Simulation summary

Formula	Symmetry	Case	Functional	Result	lab value
rutile SnO2	P42/mnm	N substituting for O, 1 in 32	PBE0@PBE	calculated widest gap near the Fermi level 3.535 eV; calculated gap between filled and empty levels 3.535 eV; net spin moment of the cell 1 μB	undoped SnO2 (tetragonal, P42/mnm): band gap 3.6 eV
In3Ga3PAs5	Pmm2	-	DFT-HSE06	calculated widest gap near the Fermi level 0.865 eV; calculated gap between filled and empty levels 0.865 eV	-
SnSe$_2$	-	atomically thin sheet	rev-vdW-DF2	calculated widest gap near the Fermi level 0.708 eV; calculated gap between filled and empty levels 0.708 eV	-
4H-CdI$_2$	-	-	DFT-HSE06	calculated widest gap near the Fermi level 3.135 eV; calculated gap between filled and empty levels 3.135 eV	band gap 3.47 eV (an indirect gap, at an unstated temperature, from the absorption edge)